compound, space group, case, experiment, functional, remark, volume [Å³ per atom]
ordered WSi1.5Ge0.5, Amm2, +2.4% uniaxial strain along [100], -, PET-OMAD-S (machine-learned potential), -, 14
NiAs-type niobium(II) sulfide, -, -1.5% uniaxial strain along [11-20], unstrained NbS (P63/mmc): volume 15.42 Å³/atom (diffraction), r²SCAN, -, 16
HfVO4, I4_1md, +1% uniaxial strain along [100], -, MACE-MPA-0 (machine-learned potential), -, 12
SrPdSb3, I4mm, -, -, PET-OMat-S (machine-learned potential), -, 28
AuCdSb, P2_13, -, -, r²SCAN, -, 25
zinc polonide, P6_3mc, +1% biaxial strain in the (0001) plane, unstrained ZnPo (F-43m): volume 31.39 Å³/atom (diffraction), SG4, -, 31
ZnCN2, P63/mmc, -, "ZnCN2 (I-42d): volume 13.16 Å³/atom (293 K, diffraction)", HSE06, -, 11
ordered Ge0.9Sn0.1, I-4, -0.8% biaxial strain in the (001) plane, -, optPBE-vdW, -, 25
BaV2SnO6, P4/mmm, -, -, r²SCAN, -, 12
Hf6NO, P-3, -, -, PBEsol, -, 17
In3GaAl2As6, Cm, -, -, r²SCAN, -, 25
NbV4Rh, F-43m, -, -, PBEsol, -, 14
CuGa2PSe2, I-4m2, -, -, PET-MAD-S 1.6 (machine-learned potential), -, 21
Zr2MnCu, Immm, -3% biaxial strain in the (001) plane, -, r²SCAN, -, 16
In2B2N3As, P3m1, -, -, r²SCAN+rVV10, -, 16
barium vanadium trisulfide, Pm-3m, at 6 GPa, BaVS3 (P63/mmc) at ambient pressure: volume 21.97 Å³/atom (diffraction), r²SCAN, doubtful, 20
C14H8Se2, Pbca, at 4 GPa, "C14H8Se2 (Pbca) at ambient pressure: volume 11.95 Å³/atom (293 K, diffraction)", HSE06+D3, -, 10
Ge5Si8C, R3m, -1% biaxial strain in the (0001) plane, -, r²SCAN, -, 19
Cu3AsS3Se, Cm, -, -, r²SCAN, -, 19
TaWV2C4, C2/m, -, -, PET-OMat-S (machine-learned potential), -, 10
Zr2Ti2Ag, Cmmm, -, -, EAM (force field), -, 20
Co2Pd3Fe, Pmm2, -, -, MACE-MPA-0 (machine-learned potential), -, 14
C9Fe3O9Te2, P-1, at 0.5 GPa, C9Fe3O9Te2 (P-1) at ambient pressure: volume 17.23 Å³/atom (diffraction), r²SCAN+rVV10+SOC, -, 16
Sb4SSeTe4, Cm, -, -, rVV10, -, 31